crystal; space group; case; method; remark; result; lab value
MnLa₂KO₅; Immm; spin-parallel state; DFT (LDA); doubtful; volume 14.1 Å³/atom; -
PtCe; Cmcm; +2.4% [100] uniaxial strain; DFT-r2SCAN; -; computed electronic band gap 0.00 eV; unstrained PtCe (CrB type, Cmcm): band gap 0 eV (a metal, no gap)
AgHBr₂; I4/mcm; -; rSCAN; doubtful: it includes the strain energy of another functional's geometry; heat of formation -0.37 eV atom⁻¹; -
C6F4I2; P21/c; at 1 GPa; HSE06+D3; -; "lattice parameter along the a axis 7.895 Å; unit-cell parameter b 5.920 Å; unit-cell edge length c 8.857 Å; D_calc 3.275 g/cm^3; mean NN distance 1.464 Å; min. C–1NN distance 1.336 Å"; C6F4I2 (P21/c): a = 6.219, b = 11.617, c = 5.788 Å (180 K, X-ray diffraction, on the paper's own axes)
D03 triiron aluminide; -; +2% biaxial strain in (111), no Poisson relaxation; DFT-r2SCAN; -; total magnetic moment per atom 1.91 μ_B/atom; unstrained Fe3Al (Fm-3m): saturation moment per atom 1.3 μB
ScSrBaSbO₆; R3; at the lattice parameters of BaSrScBiO₆; LAK; -; computed electronic band gap 3.91 eV; -
GaMnO₃; P6₃/mmc; -; DFT-PBEsol; -; "density of electronic states g(E) within roughly 0.2 eV on either side of the Fermi level 0.252 states/eV per atom; spin polarization P close to the Fermi level 100 %; max. atomic spin moment ms 3.763 μ_B"; -
GaMnPdBa; R3m; -; DFT-r2SCAN; -; heat of formation -0.47 eV atom⁻¹; -
TiNi2Al; Fm-3m; -; DFT-PBEsol; -; "density of electronic states g(E) within roughly 0.2 eV on either side of the Fermi level 0.855 states/eV per atom; average Fermi velocity 2.895 10⁵ m/s"; -
RuMoSi; P6̄m2; -; DFT-r2SCAN; -; bulk modulus K 268 GPa; -
GaFeZr; P6̄2m; -; vdW-DF3-opt2; -; density of electronic states g(E) within roughly 0.2 eV on either side of the Fermi level 0.928 states/eV per atom; -
SbNO; I2₁2₁2₁; -4.5% [001] uniaxial strain; DFT-HSE06; -; "largest N–ligand distance in the first coordination shell 1.918 Å; average lateral strain 1.587 %"; -
ScAlO3; P21/m; -; GAM; -; heat of formation -2.77 eV atom⁻¹; -
PtVSSe₃; P3m1; -; DFT (LDA); -; volume 18.9 Å³/atom; -
NbW₅Ta₆; Immm; biaxial ε∥ = -1%, (001) plane; DFT-HSE06; -; "density of electronic states g(E) within roughly 0.4 eV on either side of the Fermi level 0.721 states/eV per atom; elastic strain energy 3.587 meV/atom; average in-plane stress (tensile positive) -3.275 GPa"; -
Sn₂GaFe₅; I4/mmm; -; DFT-PBEsol; -; total magnetic moment per atom 0.94 μ_B/atom; -